Computed values

sodium tetrafluoroborate [I-4]; r²SCAN; V/N: 12 Å³ per atom [experiment: NaBF4 (Cmcm): volume 12.11 Å³/atom (diffraction)]
As6O4Se5 [Pmn21]; r2SCAN+rVV10; V/N: 23 Å³ per atom
Li3CoN2 [Ibam]; r²SCAN; V/N: 9 Å³ per atom
Mn13Si2 [P-1]; r²SCAN; V/N: 13 Å³ per atom